Calculated properties

## AcSm2K3Te6 (space group C2/m, no. 12)
r2SCAN+rVV10 results
electron m* (∥ b): 0.43 m_0
electron mass 6° off the a-axis: 0.46 m_0
electron effective mass along a direction 6° from the reciprocal axis c*: 0.70 m_0

## ZnRb4Sb2 (space group R-3m, no. 166)
r2SCAN+rVV10 results
average Bader volume per Rb atom: 35.1 Å^3
average Bader volume per Zn atom: 31.3 Å^3
average Bader volume per Sb atom: 68.3 Å^3

## Cs3Ac3PuS8 (space group R-3m)
r2SCAN+rVV10 shifted to the HSE06 gap results
refractive index for 589 nm light polarised normal to the c axis: 2.26
RI at 589 nm (along c): 2.03

## Cu2Rh3Sb (space group P-3m1, no. 164)
r2SCAN results
EFG V_zz (Cu): 0.30 ×10²¹ V/m²
electric field gradient asymmetry η at the copper nucleus: 0.00
size of the Cu NMR quadrupolar coupling C_Q: 1.61 MHz
highest ν_NQR(Cu): 0.805 MHz
EFG V_zz (Sb): 2.42 ×10²¹ V/m²
electric field gradient asymmetry η at the antimony nucleus: 0.00

## HfTi5 (space group Immm)
r2SCAN results
average Bader volume per Hf atom: 23.2 Å^3
average Bader volume per Ti atom: 17.1 Å^3

## Pt2V3Nb3 (space group Pmm2, no. 25)
r2SCAN results
Drude plasma frequency: 2.66 eV
RMS Fermi velocity: 2.37 ×10⁵ m/s
λ × ρ_0: 18.5 ×10⁻¹⁶ Ω m²
ω_p,min: 2.33 eV
maximum Drude plasma frequency: 2.96 eV
resistivity–mean free path product along the best axis: 16.1 ×10⁻¹⁶ Ω m²

## SnZr4Te5 (space group C2/m, no. 12)
r2SCAN+rVV10 results
Im ε_inter at ħω = 0.5 eV: 17
Im ε_inter at ħω = 0.75 eV: 12
Im ε_inter at ħω = 1 eV: 16
Im ε_inter at ħω = 1.25 eV: 16
Im ε_inter at ħω = 1.5 eV: 13
Im ε_inter at ħω = 2 eV: 12

## FePd4Ag (space group Pmmm)
r2SCAN results
formation energy per atom: -0.09 eV per atom

## CuTlF3 (space group I4/mcm, no. 140)
r2SCAN+U results
magnetic moment per atom: 0.00 μ_B/atom

## C15H13Cl3LuN3O (space group P-1, no. 2)
r2SCAN+rVV10 results
formation energy relative to the convex hull: 193 meV per atom
atomisation energy per atom: 5.16 eV per atom
ρ: 2.24 g/cm³

## HfAg4Te4 (space group I-42m, no. 121)
HSE06 results
calculated smallest direct band-gap energy E_g,dir: 2.53 eV
calculated E_g^SOC: 2.17 eV
calculated smallest direct gap including spin–orbit coupling (SOC): 2.43 eV

## Ag2GeTeO6 (space group R3, no. 146)
r2SCAN results
ρ: 6.60 g/cm³

## MgAuGa (space group F-43m)
r2SCAN results
nearest-neighbour bond length d(Au–Ga): 2.68 Å
nearest-neighbour bond length d(Mg–Au): 2.68 Å

## DyCe2Cs3S6 (space group C2/m, no. 12)
r2SCAN+rVV10 results
remark: 4f levels left out
calculated band gap E_g: 0.59 eV

## NbNaOCl4 (space group C2, no. 5)
r2SCAN+rVV10 results
EFG V_zz (Na): 0.50 ×10²¹ V/m²
electric field gradient asymmetry η at the sodium nucleus: 0.45
size of the Na NMR quadrupolar coupling C_Q: 1.25 MHz
highest ν_NQR(Na): 0.648 MHz
EFG V_zz (Nb): -15.7 ×10²¹ V/m²
electric field gradient asymmetry η at the niobium nucleus: 0.28

## ScP (space group P63/mmc)
r2SCAN results
Drude plasma frequency: 2.24 eV
RMS Fermi velocity: 5.83 ×10⁵ m/s
λ × ρ_0: 59.0 ×10⁻¹⁶ Ω m²
ω_p,min: 1.99 eV
maximum Drude plasma frequency: 2.35 eV
resistivity–mean free path product along the best axis: 53.4 ×10⁻¹⁶ Ω m²

## GaMg2Ge (space group P21/m, no. 11)
r2SCAN results
ratio of absorption cross-section to particle volume for a small sphere suspended in water at wavelengths of 400 to 700 nm: 6.3 μm²/μm³
ratio of absorption cross-section to particle volume for a small sphere suspended in water at wavelengths of 700 to 1350 nm: 6.3 μm²/μm³

## CaAs2O6 (space group P-31m, no. 162)
r2SCAN results
m* of holes parallel to the (001) plane: 8.3 m_0
m*_h,∥c: 3.8 m_0

## PuAl2Sr3O9 (space group P-3m1, no. 164)
r2SCAN results
electron DOS effective mass: 9.9 m_0
CB effective density of states at 300 K: 7.8e+20 per cm³
E(next same-spin CB) − E(lowest CB): 0.01 eV
effective mass (holes): 3.7 m_0
valence band DOS mass: 3.0 m_0
effective density of states at the valence band edge at 300 K: 1.3e+20 per cm³

## LaVO4 (space group P21/c)
HSE06 results
calculated band gap E_g: 5.15 eV
experiment: band gap 3.5 eV (monoclinic monazite, powder)

## C7H13CoN6 (space group P21/m, no. 11)
HSE06 results
calculated band gap E_g: 6.03 eV

## AlMnRh2 (space group P4/mmm, no. 123)
r2SCAN + SOC results
anisotropy constant K: -0.24 MJ/m³
magnetic anisotropy ΔE: -0.082 meV per magnetic atom
spin-only saturation magnetization μ₀M_s: 0.93 T

## InY2RbSe4 (space group P-6m2, no. 187)
r2SCAN+rVV10 results
11 component of the elastic stiffness tensor in Voigt notation: 73.7 GPa
12 component of the elastic stiffness tensor in Voigt notation: 26.3 GPa
13 component of the elastic stiffness tensor in Voigt notation: 25.4 GPa
33 component of the elastic stiffness tensor in Voigt notation: 77.8 GPa
44 component of the elastic stiffness tensor in Voigt notation: 24.3 GPa

## Sn2In3CoCa3 (space group P-62m, no. 189)
r2SCAN results
nearest-neighbour bond length d(Co–In): 2.73 Å
nearest-neighbour bond length d(Ca–Co): 3.12 Å
nearest-neighbour bond length d(In–Sn): 3.17 Å

## ZnCo4Ti (space group F-43m, no. 216)
r2SCAN results
intensity reflection coefficient at 450 nm: 59 %
intensity reflection coefficient at 550 nm: 61 %
intensity reflection coefficient at 633 nm: 61 %
intensity reflection coefficient at 650 nm: 62 %

## BiIrSc4 (space group P21/m, no. 11)
r2SCAN results
nearest-neighbour bond length d(Sc–Ir): 2.68 Å
nearest-neighbour bond length d(Sc–Bi): 3.01 Å

## Mn2Hf3S8 (space group C2/m)
r2SCAN results
EFG V_zz (Mn): 2.28 ×10²¹ V/m²
electric field gradient asymmetry η at the manganese nucleus: 0.03
size of the Mn NMR quadrupolar coupling C_Q: 18.2 MHz
highest ν_NQR(Mn): 5.45 MHz

## Ca3FeAlZr2SiO12 (space group I-42d)
r2SCAN+U results
average Ca Bader charge: 1.62 e
average Fe Bader charge: 1.82 e
average Al Bader charge: 2.56 e
average Zr Bader charge: 2.69 e
average Si Bader charge: 3.31 e
average O Bader charge: -1.49 e

## In2PdNa2O6 (space group C2/m, no. 12)
r2SCAN shifted to the HSE06 gap results
direct absorption onset at α = 1 μm⁻¹: 3.81 eV
calculated optical absorption onset relative to E_g: 0.23 eV
direct absorption onset at α = 10 μm⁻¹: 4.06 eV
direct contribution to the absorption coefficient at 589 nm: 0.00 per μm
ideal PCE at 0.5 μm absorber thickness (direct transitions only): 0.3 %

## AgSrCl4 (space group Pmmn, no. 59)
r2SCAN+rVV10 results
Im ε_inter at ħω = 0.5 eV: 0.97
Im ε_inter at ħω = 0.75 eV: 1.3
Im ε_inter at ħω = 1 eV: 2.4
Im ε_inter at ħω = 1.25 eV: 3.1
Im ε_inter at ħω = 1.5 eV: 2.8
Im ε_inter at ħω = 2 eV: 1.7

## Y2Pd3Ag2 (space group C2/m)
r2SCAN results
free-carrier plasma energy without interband screening: 4.45 eV
minimum unscreened plasma energy over polarizations: 3.93 eV
lowest volume plasmon energy E_p: 9.22 eV
plasmonic quality factor −ε_1/ε_2 at 633 nm: 0.35
solar energy absorption of an opaque layer: 40 %
light transmittance τ_v of a 10 nm layer: 36 %

## Ga2Rh3Mg (space group P-3m1, no. 164)
r2SCAN results
Drude plasma frequency: 4.74 eV
RMS Fermi velocity: 7.60 ×10⁵ m/s
λ × ρ_0: 18.3 ×10⁻¹⁶ Ω m²
ω_p,min: 3.74 eV
maximum Drude plasma frequency: 5.17 eV
resistivity–mean free path product along the best axis: 16.0 ×10⁻¹⁶ Ω m²